According to LDA, CdSn2ZnO4 [P4mm, No. 99] (P = 2 GPa) has a V/N of 13.8 Å³/atom.

At the r2SCAN+D4 level, zinc-blende GaP (biaxial ε∥ = -3%, (001) plane) shows a V/N of 19.3 Å³/atom. Measurements on unstrained GaP (F-43m) find a volume of 20.24 Å³/atom (diffraction).